First-principles data

[HSE] SrCu2Si2 [I4/mmm], (100) surface, 8.3 Å thick film: theoretical band gap = 0.00 eV
[HSE03] Co2AsTe2 [P6_3/mmc], 2D sheet, number of layers: 2: theoretical band gap = 0.00 eV
[GGA-PBEsol] Mn2CrGeN [I4/mcm], (100) surface, 5.2 Å thick film: theoretical band gap = 0.00 eV
[HSE06+D3] PbZnSeTe [P3m1], 2D sheet, 1L: theoretical band gap = 1.96 eV
[LDA] LiAuH2 [R-3m]: theoretical band gap = 0.34 eV
[HSE] MgSc2Ir [Fm-3m], (110) surface, 11.7 Å film: theoretical band gap = 0.00 eV
[r²SCAN] PdCuIn4 [I422], (100) surface, 6.6 Å film: theoretical band gap = 0.00 eV
[HSE] GaBi2 [I4/mmm]: theoretical band gap = 0.00 eV
[HISS+SOC] GaNbO4 [P2/c], (001) surface, 4.9 Å thick film: theoretical band gap = 5.10 eV
[LDA] KIrSe2 [R-3m]: theoretical band gap = 0.76 eV
[r²SCAN] CaLaPd4Ga2 [P-6m2], (11-20) surface, 6.5 Å film: theoretical band gap = 0.00 eV
[r²SCAN] ordered CdSn0.5Ge0.5As2 [I-42m], (100) surface, 11.8 Å thick film: theoretical band gap = 0.49 eV
[HSE] BaH2TeO2F4 [Pmn21], (100) surface, 4.1 Å film: theoretical band gap = 6.52 eV [measured: bulk BaH2TeO2F4 (Pmn21): optical gap = 5.9 eV]
[PBEsol+D3(BJ)] γ′-GaSe, 2D sheet, number of layers: 2: theoretical band gap = 1.30 eV [measured: GaSe (monolayer, P-6m2): band gap = 3.5 eV (monolayer, film, scanning tunnelling spectroscopy)]
[HSE] PdNi5 [P-62m]: theoretical band gap = 0.00 eV
[r²SCAN] Rb2Te5 [C2/m], (110) surface, 13.5 Å thick film: theoretical band gap = 1.03 eV
[r²SCAN] SrAuP [P6_3/mmc], (11-20) surface, 4.3 Å thick film: theoretical band gap = 0.94 eV
[GGA-PBEsol] Co2PtCu2 [Immm], (110) surface, 6.3 Å thick film: theoretical band gap = 0.00 eV
[HISS] Rb3LuF6 [C2/m], (010) surface, 6.6 Å thick film: theoretical band gap = 7.95 eV
[GGA-PBEsol] BaAuSn [P6_3/mmc], (11-20) surface, 4.7 Å thick film: theoretical band gap = 0.00 eV
[MS2] trigonal Te, (0001) surface, 11.9 Å thick film: theoretical band gap = 0.24 eV [measured: bulk Te (hexagonal, P3121): band gap = 0.33 eV]
[HSE] NaLuSe2 [R-3m]: theoretical band gap = 2.79 eV
[r2SCAN+SOC] Sr3Au2Ga4 [C2/m]: theoretical band gap = 0.00 eV
[r²SCAN] GaAl2AsSb2 [Cm], (010) surface, 4.2 Å thick film: theoretical band gap = 1.76 eV